Computed values

[hybrid DFT (HSE06)] FePt2Ni8 in C2/m: computed bandgap energy = 0.00 eV
[DFT (r2SCAN)] In5AlP3Sb3 in Amm2: computed bandgap energy = 0.00 eV
[DFT (PBEsol)] CoNi5 in P4/mmm, +1.5% biaxial strain in the (001) plane, other dimensions held: computed bandgap energy = 0.00 eV
[hybrid DFT (HSE06)] Cu2ZnGeSe4 in Pmn21, +1.6% biaxial strain in the (100) plane, other dimensions held: computed bandgap energy = 0.86 eV [experimental value: unstrained Cu2ZnGeSe4 (I-4): band gap = 1.38 eV (powder, diffuse reflectance)]
[r2SCAN+SOC] CsCl-type MnV: computed bandgap energy = 0.00 eV
[DFT (r2SCAN)] SnGe2SiSe8 in P-4, -0.5% biaxial strain in the (100) plane: computed bandgap energy = 2.00 eV
[DD-RSH-CAM] nitronium nitrate (N2O5), at 1 GPa: computed bandgap energy = 6.00 eV
[DFT (LDA)] Mo2VSi2 in P4/mbm: computed bandgap energy = 0.00 eV
[DFT (r2SCAN)] Bi3SbSeTe5 in R3m, at 2 GPa: computed bandgap energy = 0.43 eV
[hybrid DFT (HSE06)] CaSiCl6 in Fm-3m: computed bandgap energy = 3.76 eV
[DFT (LDA)] Zr5W3 in P4/mmm, on the lattice of Ta5W3: computed bandgap energy = 0.00 eV
[MGGAC] NbCu3 in Pm-3m: computed bandgap energy = 0.00 eV